Simulation summary

Compound; Symmetry; System; expt.; Method; Remark; Result
(0001)-oriented A-lanthanum sesquioxide surface; -; t_film = 6.2 Å; -; PBE; -; ionization energy 5.61 eV
(11-20)-oriented ZrMgN2 surface; R-3m, no. 166; t_film = 6.4 Å; -; r2SCAN+rVV10; doubtful: it includes the strain energy of another functional's geometry; surface energy 2.69 J/m2
orthorhombic MgSiN2; Pna21; (100) surface, 13.2 Å film; MgSiN2 (Pna21): smallest direct gap = 6.35 eV (film, optical transmittance); PBE; -; calculated smallest direct gap 2.413 eV
(010)-oriented Sb4Se3Te3 surface; C2/m, no. 12; t_film = 4.1 Å; -; PBEsol; -; ionization energy 5.06 eV